formula & space group & case & method & remark & result & experimental value \\
\hline
Te2O3F2 & P-1 & - & HSE06+D3 & - & V/N 14 Å3/atom & - \\
Ba4SnS5 & R-3m & - & r2SCAN+rVV10 & - & theoretical density 4.43 g/cc; energy relative to the most stable decomposition products 65 meV atom⁻¹; cohesive energy 4.77 eV/atom & - \\
cubic BaTiO3 & Pm-3m & (100) surface & r2SCAN+U+rVV10 & - & surface energy per unit area 1.4 J m⁻² & - \\
CaGaGe & P6_3/mmc & (11-28) face & r²SCAN & - & surface energy per unit area 0.8 J m⁻² & - \\
LaSiO3F & P-62c & - & r²SCAN & - & V/N 13 Å3/atom & volume 13.15 Å³/atom (diffraction) \\
inverse perovskite Sc3InN & - & (1 1 1) face & r²SCAN & - & E_vac − EF 4.2 eV & - \\
dolomite-type MgCd(CO3)2 & R-3 & - & r2SCAN+rVV10 & - & formation enthalpy -1.9 eV/atom & - \\
VSi15N32 & R-3 & - & r²SCAN & the magnetic order is undecided & largest local moment 0.82 μB; magnetization 0.03 T; energy gain of the FM state over the most stable alternative spin configuration 0.0 meV per magnetic atom & - \\